First-principles data

DFT-r2SCAN predicts that 2H-carborundum in P63mc, #186 (-0.75% (0001) biaxial strain) has a lowest optical phonon at the zone centre (negative if imaginary) of 270.6 cm⁻¹.
DFT-r2SCAN predicts that Na9Sn4 in Cmcm, #63 has a formation energy of -0.24 eV per atom.
DFT-PBEsol predicts that CaCu2GeSe4 in I-4 has a density of 4.809 g/cm³, a mean distance to the nearest neighbour of 2.458 Å, a lattice constant a of 5.686 Å, a lattice constant c of 11.87 Å and a mean distance from the Ge site to its 4 nearest neighbours of 2.421 Å.
rVV10 gives PbCdSe2 in P-6m2, #187 a computed band gap of 0.00 eV.
When unstrained CaF2 (Fm-3m) is measured, the smallest direct gap is 12.1 eV (far-UV reflectance). DFT-r2SCAN gives CaF2 (calcium difluoride) in P42/mnm, #136 (biaxially strained by +3.6% in the (001) plane, cell otherwise fixed) a computed smallest direct gap of 7.313 eV.
DFT-r2SCAN predicts that Y2ScAsN4 in Pmm2, #25 has a computed band gap of 0.32 eV.
DFT-PBEsol predicts that SrTaP2Cl in Ima2 has a longest distance from Sr to its first shell of neighbours of 3.663 Å.
DFT-PBE predicts that full-Heusler NbFe2Al in Fm-3m, #225 (biaxially strained by +1.5% in the (001) plane, cell otherwise fixed) (remark: without LO-TO splitting) has a highest zone-center phonon of 324 cm⁻¹.
EAM (force field) predicts that Pd2Ni5 in Immm, #71 (remark: without LO-TO splitting) has a highest zone-center phonon of 279 cm⁻¹.
AM05 gives TiNiSb in F-43m a density of states within about 0.2 eV of the Fermi level of 1.077 states/eV per atom and a mean Fermi velocity of 2.522 10⁵ m/s.
DFT-r2SCAN gives ordered Hf1.5Zr1.5N2O3 in Cm, #8 (+2.25% [001]/[100] shear strain) an energy relative to the unstrained cell of 1.957 meV/atom and a shear stress of 1.984 GPa.
PET-OMat-S (machine-learned potential) gives hcp yttrium in P63/mmc, #194 (remark: without LO-TO splitting) a highest zone-center phonon of 141 cm⁻¹.
DFT-PBEsol gives Sc2GeSiO7 in Cm, #8 a lowest optical phonon at the zone centre (negative if imaginary) of 109.4 cm⁻¹.
DFT-r2SCAN predicts that Nb2O5 in P2/m has an energy relative to the I4/mmm structure of -136.2 meV/atom.
DFT-r2SCAN gives ordered CoGe0.4Si0.6 in P4/mmm, #123 (6 GPa) a density of states within about 0.2 eV of the Fermi level of 0.308 states/eV per atom, a spin polarisation near the Fermi level of -15.68 % and a largest spin moment on one atom of 0.908 μB.
DFT-PBE gives ordered NaTa0.5Nb0.5O3 in R-3, #148 a computed band gap of 2.27 eV.
DFT-PBE gives InGaZnO4 (indium gallium zinc oxide) in R3m, #160 (+1.6% (0001) biaxial strain) a strain normal to the (0001) plane of -1.522 %.
DFT-r2SCAN predicts that Li4GeCO6 in C2, #5 (4 GPa) has a lattice constant a of 9.331 Å, a lattice constant b of 5.266 Å, a lattice constant c of 5.475 Å, a density of 3.132 g/cm³, a mean distance to the nearest neighbour of 1.627 Å and a shortest distance from O to its first shell of neighbours of 1.266 Å.
optB88-vdW predicts that BiSbTe3 in P21/m, #11 has a computed band gap of 0.21 eV.
In experiments on CoSi2 (Fm-3m), the bulk modulus is 158 GPa (298 K, 660 Å film on Si(100), from fitted C11 and C12, Brillouin scattering). DFT-r2SCAN predicts that fluorite-type cobalt disilicide in Fm-3m, #225 has a bulk modulus of 197 GPa.
PET-OMat-S (machine-learned potential) predicts that ordered Mg0.5Zn0.5S0.75Se0.25 in P3m1, #156 has a lowest optical phonon at the zone centre (negative if imaginary) of 44.14 cm⁻¹.
PET-MAD-S 1.6 (machine-learned potential) predicts that Nb5CN4 in R-3m, #166 has a lowest optical phonon at the zone centre (negative if imaginary) of 84.53 cm⁻¹.
DFT-r2SCAN predicts that cubic perovskite barium metagermanate has a volume of 12.1 Å³ per atom.
When unstrained GaAs (P63mc) is measured, a = 3.989, c = 6.564 Å (powder). When unstrained GaAs (cubic, F-43m) is measured, the density is 5.32 g/cm³ (298 K). DFT-PBE predicts that wurtzite gallium monoarsenide in P63mc, #186 (+3% (0001) biaxial strain) has a lattice constant a of 4.173 Å, a lattice constant c of 6.616 Å, a density of 4.815 g/cm³, a mean distance to the nearest neighbour of 2.507 Å, a shortest distance from Ga to its first shell of neighbours of 2.507 Å and a longest distance from Ga to its first shell of neighbours of 2.539 Å.
DFT-PBEsol gives HfSiC2 in P63mc, #186 (-0.8% (0001) biaxial strain) a lowest optical phonon at the zone centre (negative if imaginary) of 39.93 cm⁻¹.
PET-OMat-S (machine-learned potential) predicts that ordered Hf0.5Zr0.5 in Pm-3m, #221 has an energy relative to the CuPt type structure of 87.06 meV/atom.
LAK predicts that Sn2ZrTiO6 in Pmm2 (remark: doubtful: it includes the strain energy of another functional's geometry) has a formation energy of -2.61 eV per atom.
DFT (LDA) gives Ag2GaVTe4 in I-4, #82 (+3% axial strain along [001] at fixed cross-section) a largest spin moment on one atom of 1.808 μB, an energy relative to the unstrained cell of 5.260 meV/atom and a uniaxial stress, positive in tension of 1.970 GPa.
DFT-PBE gives CrAl5 in P6322, #182 (-1.5% (0001) biaxial strain) a strain normal to the (0001) plane of 0.636 %.
DFT-PBE gives ordered Ta0.5Nb0.5P in R-3m, #166 a formation energy of -0.53 eV per atom.
In experiments on In0.5Ga0.5As (alloy, F-43m), the band gap is 0.72 eV (polycrystal, 300 K, direct, n = 5e16 to 2.5e18 cm-3, photoconductivity). mBJ predicts that ordered In0.5Ga0.5As in P3m1, #156 (+0.75% (11-20) biaxial strain) has a computed smallest direct gap of 0.492 eV.
DFT-PBE predicts that ScPO4 in I-4 (+2.4% biaxial strain in the (001) plane, other dimensions held) (remark: doubtful) has a hole mass (harmonic mean over directions) of 2.096 m_e.